Our DFT code (PBE, five facets) gives AuCu (B2) for Cu richness = 0 a mean work function ⟨φ⟩ of 5.07 eV, a work-function variation of 86 meV and an average surface stress of -0.714 N/m. r2SCAN predicts that a (101)-oriented orthorhombic Be4HHf3 surface (No. 44) has a surface energy of 2.37 J m-2. r2SCAN+rVV10 gives BaSbS3 (P21/c) a crystallographic density Dx of 4.11 g/cm³ and a crystal binding energy relative to isolated atoms of 4.00 eV per atom. Our DFT code (r2SCAN) gives GaSb grown in a hydrogen ambient (10^−4 bar, 415 °C, anion share 0.55) with Zn at a doping level of 10^19.26 cm⁻³ and given a post-growth anneal at 350 °C (remark: an upper limit) a log₁₀(compensating charge density/cm⁻³) of 12. r2SCAN+rVV10 predicts that NaNbSeS (P63mc) has a formation enthalpy of -1.31 eV per atom. Our DFT code (PBEsol) predicts that GaAs: the GaAs(110) surface with 1 O, 1 S and 2 H added, structure 1f8210 has an E − E_start of -1.83 eV. HSE06 gives CuAlGeTe4 (I-4) a computed band gap of 0.80 eV. r2SCAN gives orthorhombic AcN7P2Si2 (No. 31) a formation enthalpy of -1.16 eV per atom. DD-r2SCANH with spin-orbit coupling predicts that orthorhombic Al2CaO6Th (No. 31) has a computed band gap of 7.94 eV. r2SCAN gives pyrochlore lutetium titanate a formation enthalpy of -3.60 eV per atom. r2SCAN gives tetragonal dimolybdenum boride a crystallographic density Dx of 9.24 g/cm³, a crystal binding energy relative to isolated atoms of 6.13 eV per atom and a DOS at the Fermi level of 0.654 per eV per atom. Measurements on it find a density of 9.3 g/cm³. r2SCAN predicts that the (001) surface of CaLa2S3F2 (I4/mmm) (another cut) (remark: perhaps lowered by a distortion) has a surface energy of 0.63 J m-2. rev-vdW-DF2 predicts that a (001)-oriented tetragonal yttrium oxybromide surface (No. 129) has a VBM depth below vacuum of 7.33 eV. r2SCAN predicts that MnP-type nickel monosilicide has a mean atomic volume of 11.9 Å^3/atom. Measurements on it find a volume of 12.10 Å³/atom (diffraction). r2SCAN gives tetragonal Ge2HoNi2 (No. 139) a mean atomic volume of 15.7 Å^3/atom. r2SCAN predicts that monoclinic lithium bismuthate (No. 12) has a crystallographic density Dx of 6.83 g/cm³, a decomposition energy ΔEd (compound minus competing phases) of 28 meV/atom and a crystal binding energy relative to isolated atoms of 3.79 eV per atom. r2SCAN predicts that ScZrNi2Pb2 (I-42d) has a formation enthalpy of -0.47 eV per atom. the study of doping limits (r2SCAN+rVV10, against HSE06's band edges) gives tetragonal AgTe2Y (No. 113) an n-type doping limit below the CBM of 0.56 eV and a Fermi-level limit for hole doping, measured upward from the top of the valence band of -0.13 eV. Our DFT code (PBEsol) predicts that Si: the Si(001) surface with 1 B and 2 Ga added, structure 4e8c86 has an E − E_start of -0.15 eV. HSE06 predicts that tetragonal cesium lead iodide (No. 123) has a computed band gap of 1.68 eV. r2SCAN+rVV10 predicts that LiLuTe2 (I41/amd) has a crystallographic density Dx of 6.58 g/cm³, a decomposition energy ΔEd (compound minus competing phases) of 38 meV/atom and a crystal binding energy relative to isolated atoms of 4.21 eV per atom. VASP (PBE) predicts that GaAs strained by −1% and capped with Ga3InP3As, cation layer first (remark: positive if it keeps its carrier in the second material) has a valence band offset of 0.315 eV and a CB offset of 0.144 eV. r2SCAN gives C15 Mg2Th a formation enthalpy of -0.01 eV per atom. As measured, Mg2Th (phase not stated) has a formation enthalpy of -0.108 eV/atom (298 K). r2SCAN predicts that RbIO3 (I-43m) has a computed band gap of 3.26 eV. Experiment gives RbIO3 (R3m) an optical gap of 4.0 eV (at an unstated temperature).